Simulation summary

SrCs2I2Cl2 [#139] was studied in DD-r2SCANH with spin-orbit coupling, where its excess of the least direct gap over the band gap by DD-r2SCANH equals 0.00 eV.

alpha-MnNaO2 [#12] was studied in HSE06, where its volume equals 10.8 Å³ per atom. Experiment gives it a volume of 10.70 Å³/atom (diffraction).

VAgBaO4 [#164] was studied in r2SCAN+U, where its net moment equals 0.00 μB per atom.

Within HSE06, TaAg2KS4 [#121] is found to have a calculated band gap of 1.57 eV.

Within r2SCAN+U, Cr5F13 [C2/m] is found to have a largest atomic moment of 2.84 μB, a magnetisation of 0.00 T and a lead of parallel spins over the best other order of -98 meV per magnetic atom.

Within HSE06, BiCs5O5 [#8] is found to have a calculated least direct gap of 2.74 eV.

Within r2SCAN+U, Fe2SrO4 [#13] is found to have a net moment of 0.00 μB per atom.

PbSb2O6-type SrSb2O6 was studied in r²SCAN, where its calculated band gap equals 3.72 eV. In the lab, it shows a band gap of 5.0 eV (powder, optical).

Ir2Er6CaPo2 [#44] (element: F) was studied in r²SCAN, where its size of the change of volume for each F atom added equals 2.4 Å³.

AuLiF4 [#112] was studied in r²SCAN, where its energy of formation equals -1.81 eV per atom.

Within a fit to the RPA's screening (on r2SCAN's bands), Al3BN4 [#6] is found to have an inverse range of the screening of 1.43 Å⁻¹.

AlLi2KH6 [#139] was studied in r²SCAN, where its net moment equals 0.00 μB per atom.

Within r²SCAN, Co4MgP2 [#136] is found to have a volume of 11.7 Å³ per atom.

PbI2 [#227] was studied in r2SCAN+rVV10, where its energy of formation equals -0.73 eV per atom. As measured, PbI2 (P-3m1) has a formation enthalpy of -175.48 kJ/mol (298 K).

SnCu2S3 [#9] was studied in r²SCAN, where its energy of formation equals -0.43 eV per atom. Experimentally, it has a formation enthalpy of -264 kJ/mol (from its formation enthalpy from sulphides).

Cu2La2KAs3 [#194] was studied in r²SCAN, where its energy of formation equals -1.02 eV per atom.

Within GW (G₀W₀@r2SCAN), Hg2CsI5 [#155] (start: r²SCAN) is found to have a calculated band gap of 2.61 eV.

Within HSE06, ZnGeO3 ilmenite is found to have a calculated least direct gap of 4.64 eV, a density of 6.25 g/cm³ and an energy above competing phases of 37 meV/atom.

Within HSEsol, LuGeCl7 [P-3] is found to have a net moment of 0.00 μB per atom.

Within r2SCAN+U, Mn3Ca4O9 [#44] is found to have a net moment of 0.00 μB per atom.

Within r²SCAN, TbBO3 [#167] is found to have a density of 6.01 g/cm³ and an energy above competing phases of 36 meV/atom.

NaGeSbO5 [#15] was studied in PBE, where its calculated band gap equals 1.99 eV.

Within r²SCAN, CeSbSe [P4/nmm] is found to have a density of 6.88 g/cm³.

Within r²SCAN, Cr3Al2CuSe8 [#160] is found to have a largest atomic moment of 2.91 μB, a magnetisation of 0.00 T and a lead of parallel spins over the best other order of -6 meV per magnetic atom.

OsFeMg2O6 [#146] was studied in r2SCAN+U, where its density equals 6.19 g/cm³.

Within r²SCAN, OsMoWTi [#216] is found to have an energy of formation of -0.34 eV per atom.

TaTiCrO6 [#8] was studied in r²SCAN, where its bulk modulus equals 216 GPa.

Within r²SCAN, Cu9O8 [P-1] (species: O2, start: crystal) is found to have a mass that the first step takes up as O2 of 2.3 %.

Within r2SCAN+rVV10, Mg3LuTlS5 [#11] is found to have a bulk modulus of 64 GPa.

Within PBE, SrB2O3F2 [#157] is found to have a volume of 10.3 Å³ per atom.

Within r²SCAN, SrNi2P2 [I4/mmm] is found to have a net moment of 0.00 μB per atom.

Within r2SCANh, TaSr2O3N [#63] is found to have an energy of formation of -2.80 eV per atom.